Task: estimate the optPBE-vdW result for osmium diboride (#59) (on the lattice of FeB2).
Answer: calculated E_gap 0.00 eV
In the lab, unstrained OsB2 (orthorhombic, Pmmn) shows a band gap of 0 eV (metallic, no gap).